Computed values

When PbSi2C2Sn (space group P3m1) is calculated with rev-vdW-DF2, the cell volume per atom is 17 A^3/atom.
We ran DFT (PBE) on Hf2N (space group #136) (uniaxially strained by +3% along [001]) and found that its cell volume per atom is 16 A^3/atom.
When TiPt7Si5Ge3 (space group Pm) is calculated with DFT (PBEsol), the cell volume per atom is 15 A^3/atom.
When PbRbI2Br (space group #47) (under an applied pressure of 6 GPa) is calculated with PET-OMAD-S+D3(BJ) (machine-learned potential), the cell volume per atom is 33 A^3/atom.
We ran PET-OMat-S+D3(BJ) (machine-learned potential) on AlGaN2 (space group P4/mmm) (+1% uniaxial strain along [110]) and found that its cell volume per atom is 9 A^3/atom.
When SnSi4Ge5 (space group #8) is calculated with DFT-LDA, the cell volume per atom is 22 A^3/atom.
When In2TeP (space group #74) (under an applied pressure of 2 GPa) is calculated with PBE+D3(BJ), the cell volume per atom is 25 A^3/atom.
We ran PET-OMAD-S (machine-learned potential) on Pt2NbSi3 (space group #26) and found that its cell volume per atom is 15 A^3/atom.
When SnSb2S2Te2 (space group #160) is calculated with rev-vdW-DF2, the cell volume per atom is 28 A^3/atom.
We ran DFT (PBE) on BiAsO4 (space group #88) (-2% equibiaxial strain in (001)) and found that its cell volume per atom is 13 A^3/atom. As measured, unstrained BiAsO4 (I41/a) has a volume of 12.58 Å³/atom (diffraction).
When MnCd2MgS4 (space group #6) is calculated with MACE-MPA-0 (machine-learned potential), the cell volume per atom is 24 A^3/atom.
When Sn2Cu3Ag3 (space group #6) is calculated with PET-OMat-S (machine-learned potential), the cell volume per atom is 17 A^3/atom.